crystal, space group, system, functional, remark, CBM effective mass [m_e], lab value
C28H26Pb2, "P-1, No. 2", -, GLLB-SC, -, 2.68, -
AuIO2Sr2, "R-3m, No. 166", -, MGGAC, -, 0.61, -
Hg3S4Sn, "P-43m, No. 215", -, v2-sregTM, -, 0.30, -
orthorhombic bismuth trisulfide, -, biaxially strained by +3% in the (100) plane, r2SCAN+rVV10, -, 0.45, "Bi2S3 (Pnma): electron mass 0.76 m_e (polycrystal, 3.4e+19 carriers per cm³, 295 K)"
AsAu3Bi2H3La3, "R3, No. 146", -, WC, doubtful, 1.28, -
Mg2Ti2Ir2InAl, P-4m2, +1% biaxial strain in the (001) plane, DFT (PBEsol), doubtful: two programs disagree under PBEsol, 0.98, -
AgBaO4P, "I-4, No. 82", -, r2SCAN meta-GGA, -, 0.56, -
H4O2Pb2SSe, "Pc, No. 7", -, rVV10, -, 0.76, -
MgS4SeZn4, "Imm2, No. 44", -, r2SCAN meta-GGA, -, 0.20, -
C11H7N, "P2_1, No. 4", biaxially strained by +0.75% in the (001) plane, r2SCAN+D3(BJ), -, 3.10, -
C26H8Br2F14N2O4, P-1, at 0.5 GPa, DFT-LDA, -, 2.29, -
Ga3In2P4Sb, "Cm, No. 8", "+2.4% uniaxial deformation along [010], cell otherwise fixed", DFT (PBEsol), -, 0.05, -
CdHgMg2Te4, "I-4, No. 82", -, WC, -, 0.11, -
Te2SbAsCl2, Cm, -, OFR2, -, 0.25, -
soda ash (Na2CO3), "P2_1/m, No. 11", -, DFT (PBEsol), -, 0.60, -
tetrafluorosilane (SiF4), "C2/c, No. 15", "+2% (001) biaxial strain, out-of-plane dimension fixed", HSE06+D3, -, 0.65, -
C4H9NO4Se, "Pc, No. 7", -, r2SCAN+D3(BJ), -, 2.62, -
SrSiO3, Pm-3m, -, HSE06 hybrid DFT, -, 0.33, -
InO4ScZn, "R3m, No. 160", biaxially strained by +1% in the (0001) plane, WC, -, 0.25, -
Ba4O10Zr3, "I4/mmm, No. 139", -, r2SCAN meta-GGA, -, 0.54, -
W3MoO12, Pmm2, "+1% biaxial strain in the (010) plane, other dimensions held", r2SCAN meta-GGA, doubtful, 0.27, -
Al2InN4Sc, "C2/m, No. 12", -, DFT (PBEsol), -, 0.57, -
F6Mg2Pb, "P-31m, No. 162", -, DFT (PBEsol), -, 0.68, -
Ge2H4O2SSe, "Pc, No. 7", -, HSE06+D3, -, 0.71, -
Hf2Ag2ZnF14, C2/m, -, DFT (PBEsol), doubtful: the gap is so narrow that the bands may be inverted, 1.48, -
Mg2MnCl6, C2/m, spins ferromagnetic, DFT-LDA, doubtful, 2.46, -
InAlTe2, I-42d, -, DFT (PBEsol), -, 0.32, -
C6H17SbN2O5, "P-1, No. 2", at the lattice parameters of C6H17AsN2O5, r2SCAN meta-GGA, -, 1.19, -
CdMg2S2Te, "Cmc2_1, No. 36", biaxially strained by +3% in the (001) plane, DFT (PBEsol), -, 0.19, -
Ba4TiSn2RuO12, R-3m, -, r2SCAN meta-GGA, doubtful, 3.95, -
BaHfO8Sb2, "C2/m, No. 12", biaxially strained by +1.5% in the (001) plane, DFT (PBEsol), -, 0.45, -
rubidium dichloroiodate (RbICl2), "P6_3/mmc, No. 194", -, HSE06 hybrid DFT, -, 0.89, -